Simulation summary

Within HSE, Ca4Cu (Pm-3m) is found to have a calculated bandgap energy of 0.00 eV.

orthorhombic Cs₂AuBi (No. 63) was studied in HSE, where its E_form equals -0.49 eV/atom.

Within r²SCAN, Rb2AuCuSe2 (C2/m) (-1% uniaxial strain along [100]) (remark: without LO-TO splitting) is found to have a maximum zone-center phonon frequency (no LO-TO splitting) of 311 1/cm.

tetragonal Cs₂Ca₂AsSb (No. 99) was studied in PBEsol+D3(BJ), where its E_form equals -0.88 eV/atom.

Within GGA-PBEsol, cubic ScCu₃ (No. 225) (on the lattice of ScZn3) is found to have a density of states N(E) averaged over approximately E_F ± 0.2 eV of 0.669 states/eV per atom and a mean Fermi velocity ⟨v_F⟩ of 5.135 10⁵ m/s.

RhAu (I41/amd) was studied in HSE, where its magnetic moment per atom equals 0.61 μB per atom.

cubic CSe₂ (No. 205) was studied in rVV10, where its E_form equals 0.67 eV/atom.

cubic Cs₂CdSnBr₆ (No. 225) (on the lattice of Cs2CdSnCl6) was studied in r²SCANh, where its calculated smallest valence-to-conduction band gap at the same k-point equals 2.684 eV.

Within PET-OMAD-S (machine-learned potential), orthorhombic Pt₂SeS (No. 69) (-2.25% uniaxial strain along [100], other dimensions held) (remark: without LO-TO splitting) is found to have a maximum zone-center phonon frequency (no LO-TO splitting) of 408 1/cm.

BaCaBiSbO6 (R3) was studied in r²SCAN, where its maximum phonon frequency at Γ (simulation cell) equals 670.3 1/cm and its mixing enthalpy with respect to R-3 Ca₂BiSbO₆ and R-3 Ba₂BiSbO₆ equals 25.35 meV/atom.

orthorhombic InAl₃Sb₄ (No. 38) was studied in LDA, where its calculated bandgap energy equals 0.84 eV.

Sn2GeSi (P-4m2) was studied in HSE, where its calculated smallest valence-to-conduction band gap at the same k-point equals 0.595 eV.

Within HSE, cubic LiTaOsPb (No. 216) is found to have a calculated bandgap energy of 1.32 eV.

CaCu2Zn2B (P4/mmm) (on the lattice of CaRu2Zn2B) was studied in GGA-PBEsol, where its calculated bandgap energy equals 0.00 eV.

trigonal CaScLi₂Ga₂ (No. 164) was studied in GGA-PBEsol, where its density of states N(E) averaged over approximately E_F ± 0.2 eV equals 0.622 states/eV per atom.

Within r²SCAN, orthorhombic PdNiAuIn (No. 47) (-2% biaxial strain in the (001) plane) (remark: without LO-TO splitting) is found to have a maximum zone-center phonon frequency (no LO-TO splitting) of 209 1/cm.

rhombohedral CsK₂LaI₆ (No. 146) was studied in LDA (remark: doubtful: it includes the strain energy of another functional's geometry), where its E_form equals -1.76 eV/atom.

Sr2MgAl3 (Cm) was studied in MACE-MPA-0 (machine-learned potential), where its Debye temperature derived from elastic moduli equals 305.6 K.

Within rev-vdW-DF2, monoclinic CaIn₂Si₂ (No. 12) is found to have a calculated bandgap energy of 0.00 eV.

Within r²SCAN+D3(BJ), triclinic TlInCl₄Br₂ (No. 1) (remark: doubtful) is found to have a harmonic mean of the directional hole effective masses of 2.911 m_e.

LaTiPt2Zn (I-4m2) was studied in GGA-PBEsol, where its cell volume per atom equals 19.3 Å³/atom.

K3NaMoWO8 (P3m1) (-0.5% uniaxial strain along [11-20]) was studied in SOGGA, where its cell volume per atom equals 17.0 Å³/atom.

MgSiO₃ post-perovskite (No. 63) was studied in GGA-PBEsol (remark: without LO-TO splitting), where its maximum zone-center phonon frequency (no LO-TO splitting) equals 806 1/cm. As measured, MgSiO3 (R-3) has a highest zone-centre phonon of 802 cm⁻¹ (powder, 293 K, Raman spectroscopy).

Within optB88-vdW, cubic Zr₄Rh₄BiSb₃ (No. 215) is found to have a calculated bandgap energy of 1.12 eV.

NaAlNH (P63mc) was studied in RPA@r²SCAN, where its E_form equals -0.83 eV/atom.

orthorhombic CsBi₂F₇ (No. 65) (at 7.5 GPa) was studied in SevenNet-l3i5 (machine-learned potential), where its cell volume per atom equals 17.9 Å³/atom.

monoclinic InGaSSe₂ (No. 9) was studied in r²SCAN, where its average distance from Ga to its 4 nearest neighbors equals 2.392 Å.

Within r²SCAN50, LuMgNO (P4/mmm) (+3% biaxial strain in the (110) plane, other dimensions held) is found to have a calculated bandgap energy of 5.13 eV.

Within r²SCAN+D3(BJ), Hf2SnPtSe8 (P2/m) (+1.2% uniaxial strain along [100]) is found to have an a-axis length of 6.542 Å, a unit-cell parameter b of 3.748 Å, a c lattice constant of 12.17 Å, a calculated density of 7.247 g cm⁻³, a ⟨d_NN⟩ of 2.625 Å and a shortest center-to-vertex distance in the Se coordination polyhedron of 2.542 Å.

Within r²SCAN, orthorhombic Y₂Se₃ (No. 70) is found to have a calculated bandgap energy of 1.74 eV.

MgZn4SeTe4 (R3m) was studied in GGA-PBEsol, where its E_form equals -0.51 eV/atom.

hexagonal SiGe (No. 194) was studied in HSE (remark: doubtful: it includes the strain energy of another functional's geometry), where its E_form equals 0.46 eV/atom.